DFT results

* Sn₄Cs₄Br₅Cl₇ (Pm): rev-vdW-DF2 formation energy from the elements -1.61 eV atom⁻¹
* Zr2PdN (R3m): HSE06 computed band-gap energy 0.00 eV
* AlRuSr₂O₆ (Fm3̄m), biaxial ε_∥ = +1.5%, (001) plane: LDA (VWN) (remark: not the ground state) density of states within about 0.2 eV of the Fermi energy 0.479 states/eV per atom, spin polarisation near the Fermi level -1.73 %, maximum local spin moment 0.990 μ_B
* BaHfAs2O8 (C2/m): r2SCAN mean As-site bond distance (CN = 4) 1.684 angstrom
* In₂GeTe (I4̄2d), biaxial ε_∥ = +0.8%, (001) plane: r2SCAN computed band-gap energy 0.15 eV
* anti-CdI2-type Ti2O (P-3m1), +1% uniaxial strain along [1-100]: HSE06 computed band-gap energy 0.00 eV
* VMo₂HfC₄ (P4/mmm): HISS density of states within about 0.2 eV of the Fermi energy 0.332 states/eV per atom
* Mn₂La₂O₃S₂ (I4/mmm): PET-OMat-S (machine-learned potential) (remark: not the ground state) atomic volume 17.5 A^3/atom
* ZnMgCdSSe₂ (Cc), uniaxial [010] strain of +1.5%, laterally clamped: HSE06 computed band-gap energy 2.59 eV
* Hg4MgSe4Te (Imm2): MACE-MPA-0 (machine-learned potential) lowest zone-center optical phonon frequency (negative if imaginary) 17.62 cm⁻¹
* zinc-blende HgSe (F-43m), +2% biaxial strain in the (110) plane: HSE06 atomic volume 30.2 A^3/atom [lab value: unstrained HgSe (F-43m): volume = 28.15 Å³/atom (diffraction)]
* Mn₄BeSe₂Te₃ (Cm): HSE06 (remark: not the ground state) ρ 4.577 g cm⁻³, average nearest-neighbour interatomic distance 2.527 angstrom, lattice parameter a 22.29 angstrom, b-axis length 4.263 angstrom, unit cell dimension c 6.103 angstrom, conventional-cell β 105.7 °
* LiNaS (F4̄3m): LDA hole conductivity effective mass (directional harmonic mean) 0.848 m0
* Cd₅Mg₂STe₆ (R3m), biaxial ε_∥ = -1.2%, (0001) plane: PET-MAD-S 1.6 (machine-learned potential) (remark: without LO-TO splitting) highest optical phonon frequency at Γ 360 cm⁻¹
* Au₅Ta (C2/m), biaxial ε_∥ = -1.5%, (001) plane: r2SCAN atomic volume 17.5 A^3/atom
* SnCdLi₂Te₃Se (Cm): HISS+SOC computed band-gap energy 1.62 eV